First-principles data

Formula	Space group	System	lab value	Functional	Calculated band gap Eg [eV]
tetragonal perovskite BTO	-	biaxial ε∥ = +1.5%, (100) plane	unstrained BaTiO3 (P4mm): band gap 3.2 eV	GW (G0W0@PBE)	3.35
ordered Ba0.5Sr0.5ZrO3	P4/mmm	-	-	HSE06@PBE	5.09
ordered W0.5Mo0.5Se0.5Te1.5	P3m1	biaxial ε∥ = -1%, (0001) plane	-	rev-vdW-DF2	0.66
CsRbCl2	P-3m1	+1% biaxial strain in the (0001) plane	-	WC	4.98
B1 In1 N2	P3m1	at p = 4 GPa	-	GW (G0W0@PBE)	1.56
Mo2 Re1 Se8 Ti1	P-6m2	-	-	rev-vdW-DF2	0.00
ordered Ba0.5Sr0.5HfO3	P4/mmm	-	-	PBE0	5.85
magnesium metasilicate ilmenite	-	-	MgSiO3 (enstatite, Pbca): band gap 8.8 eV (300 K, normal-incidence specular reflectance)	HSE06	7.58
Ba2 Nb1 O6 Ru1	P4/mmm	biaxial ε∥ = +3%, (110) plane	-	vdW-DF2	0.00
CdTe (cadmium telluride)	-	at p = 2 GPa	CdTe (F-43m) at ambient pressure: band gap 1.49 eV (300 K)	GLLB-SC	1.62
rock-salt barium sulfide	Fm-3m	at p = 1 GPa	BaS (Fm-3m) at ambient pressure: band gap 4.0 eV	HSE06	3.15
CdIn2Te4	I-4	on the lattice of CdGa2Te4	unstrained CdIn2Te4 (I-4): band gap 1.2 eV (295 K, photocurrent spectroscopy)	rSCAN	1.09